Calculated properties

vdW-DF-cx gives orthoferrite SmFeO3 (space group Pnma) (remark: 4f moments left out) a Fe spin moment of 3.50 Bohr magnetons. In experiments on it, the ordered moment is 3.692 μB (single crystal, for Fe, single-crystal neutron diffraction at 300 K).
r2SCAN predicts that kagome Fe3Sn2 (space group R-3m, No. 166) has a Fe spin moment of 2.64 Bohr magnetons. Measurements on it find an ordered moment of 2.1 μB (single crystal, for Fe, 5 K, saturation magnetization per Fe).